monoclinic ZnAs2
functional: rVV10
length of lattice vector a: 9.458 Å
b: 7.814 Å
lattice constant c: 8.176 Å
unit-cell angle β: 102.50 degrees
measured: a = 9.287, b = 7.691, c = 8.01 Å (X-ray diffraction, on the paper's own axes)

NaCl-type CsF
functional: HSEsol
length of lattice vector a: 5.944 Å
measured: a = 6.02 Å (293 K)